Simulation summary

Compound & Space group & System & Theory & Mean atomic volume [Å^3/atom] & measured \\
\hline
Ba3ClF5 & R3m & - & r2SCAN & 20.9 & - \\
α-PbO2-type SnO2 & - & - & r²SCAN+rVV10 & 11.8 & SnO2 (P42/mnm): volume = 11.92 Å³/atom (diffraction) \\
MgPoO3 & Pnma & - & r2SCAN & 12.1 & - \\
Ag11Bi & C2/m & - & PBEsol & 17.8 & - \\
Cs2Li3F5 & P321 & - & r2SCAN & 19.1 & - \\
Pt2Al3 & P-3m1 & - & r2SCAN & 15.9 & - \\
RbK3Se4 & C2 & - & r²SCAN+rVV10 & 34.0 & - \\
BaCu2Te2 & Pnma & - & r2SCAN & 25.9 & - \\
ReIrCd2B2 & P-3m1 & - & r²SCAN+rVV10 & 13.8 & - \\
CaCo2Si2 & I4/mmm & - & r2SCAN & 14.8 & - \\
Ca5Pt2Sb & I4/mcm & - & r2SCAN & 27.5 & - \\
TiMoO2(PO4)2 & P4/n & - & r2SCAN & 11.8 & - \\
Zr3Al5Sn2 & Cmmm & - & r2SCAN & 19.5 & - \\
pyrochlore Pb2Sb2O7 & - & - & r2SCAN & 14.0 & volume = 12.78 Å³/atom (diffraction) \\
LaPd3S4 & Pm-3n & - & r²SCAN+rVV10 & 19.1 & - \\
ZnF2 & I-42d & - & r2SCAN & 23.5 & ZnF2 (P42/mnm): volume = 11.55 Å³/atom (diffraction) \\
SrAgSn & Pnma & - & PBE & 27.8 & - \\
La3AsS3 & C2 & - & r²SCAN+rVV10 & 24.6 & - \\
Sr3Be4N4Te & P4/nbm & - & r2SCAN & 15.2 & - \\
Sr2Pt2Zn & Immm & - & PBE & 23.9 & - \\
LuOs2AlC & Cmcm & - & r2SCAN & 15.4 & - \\
Nd4Ni2PbSb3 & Amm2 & - & r2SCAN & 27.1 & - \\
AcPtSi & P4/nmm & - & r²SCAN+rVV10 & 23.5 & - \\
ScPS & Pnma & - & r2SCAN & 17.0 & - \\
ThNi2Ge2 & I4/mmm & - & r²SCAN+rVV10 & 16.6 & - \\
LaRh3Ge & P4mm & - & r2SCAN & 18.4 & - \\
Th3Ga2 & P4/mbm & - & PBE & 27.1 & volume = 27.03 Å³/atom (diffraction) \\
fergusonite LaNbO4 & - & - & r²SCAN+rVV10 & 13.8 & volume = 13.95 Å³/atom (diffraction) \\
HoWO4Cl & C2/m & - & r2SCAN & 17.2 & - \\
ZrSi3 & Cmcm & treated as non-magnetic & r2SCAN & 18.0 & - \\
SrPdGa & Pnma & - & r2SCAN & 22.3 & - \\
TaRhTe2 & P3m1 & - & r²SCAN+rVV10 & 25.8 & - \\